Simulation summary

CdHg₂ZnS₄(100) (I4̄2m), thickness t = 5.7 Å; DFT (LDA); ionization potential 6.14 eV
Ag₂Al₂SSe₃(100) (C2), thickness t = 10.8 Å; hybrid DFT (HSE06); ionization potential 6.91 eV
Cd₂ZnTe₃(010) (Cc), thickness t = 6.7 Å; r2SCAN+D3(BJ)-ATM; ionization potential 5.53 eV
Cu₂InAlS₄(100) (I4̄2m), thickness t = 13.5 Å; vdW-DF3-opt1; ionization potential 4.90 eV
LaCrS3 (Pnma), (001) surface, 6.5 Å film; DFT (PBEsol); ionization potential 4.52 eV
MgY2F8 (C2/m), (001) surface, 12.9 Å film; hybrid DFT (HSE06); ionization potential 9.44 eV
Pb₄SnSe₄Te(010) (Cm), thickness t = 6.5 Å; HSE12s; ionization potential 4.75 eV
defect wurtzite HC₂N₃(110), thickness t = 11.6 Å; hybrid DFT (HSE06); ionization potential 7.43 eV
Ca₂NCl(112̄0) (P6₃/mmc), thickness t = 9.0 Å; r2SCAN+D3(BJ) (remark: doubtful: the result may owe much to the strain of another method's geometry); ionization potential 3.42 eV
ordered Na₀.₅Li₀.₅O(112̄0) (P6₃/mmc), thickness t = 4.9 Å; DFT (PBEsol); ionization potential 3.50 eV
hexagonal Be₃N₂(101̄0), thickness t = 4.9 Å; DFT (r2SCAN); ionization potential 5.21 eV
Y₂PdAs₂(112̄0) (P6₃mc), thickness t = 6.4 Å; HISS (remark: doubtful: this k-mesh is coarse for a metal); ionization potential 4.21 eV
ordered Sr₀.₅Ca₀.₅Te₂(100) (P4/nbm), thickness t = 13.7 Å; hybrid DFT (HSE06); ionization potential 5.03 eV
Ba₂CrO₃F(100) (P4/nmm), thickness t = 9.8 Å; DFT (PBEsol); ionization potential 1.61 eV
NaCl-type SnSe(001), thickness t = 14.9 Å; hybrid DFT (HSE06); ionization potential 4.01 eV [observed: SnSe (orthorhombic (GeS-type, Pnma)): ionisation energy = 4.92 eV ((100) face, XPS secondary cut-off)]
SrMgH4 (Cmc21), (010) surface, 19.9 Å film; DFT (PBEsol); ionization potential 4.72 eV
SnO(010) (P2₁2₁2₁), thickness t = 8.2 Å; EV93; ionization potential 4.78 eV [observed: SnO (P4/nmm): ionisation energy = 4.65 eV (film, p-type, measured in air, photoelectron spectroscopy in air)]
K₄AgCl₅(100) (I4), thickness t = 9.5 Å; r2SCAN+D4; ionization potential 5.40 eV
Sr2MnO3Cl (P4/nmm), (100) surface, 7.7 Å film; r2SCAN+rVV10; ionization potential 3.75 eV
SrBe2PAs (I4mm), (100) surface, 7.4 Å film; HSE03 (remark: doubtful: the cells may differ in a second way, such as a distortion that only some of them made, so their differences needn't come from the stated change); ionization potential 4.67 eV
FrRuF6 (R-3m), (11-20) surface, 12.2 Å film; DFT (r2SCAN); ionization potential 8.20 eV
SrCaMgP₂, thin film exposing the (110) face, thickness t ≈ 8 Å (ordered-cell indices); DFT (PBEsol); ionization potential 3.09 eV
SrBe₂P₂(101) (I4/mmm), thickness t = 10.5 Å; hybrid DFT (HSE06); ionization potential 5.22 eV
WMoS₃Se (Pmc2₁), two-dimensional structure, 2 monolayers; r2SCAN+D3(BJ) (remark: doubtful); ionization potential 5.83 eV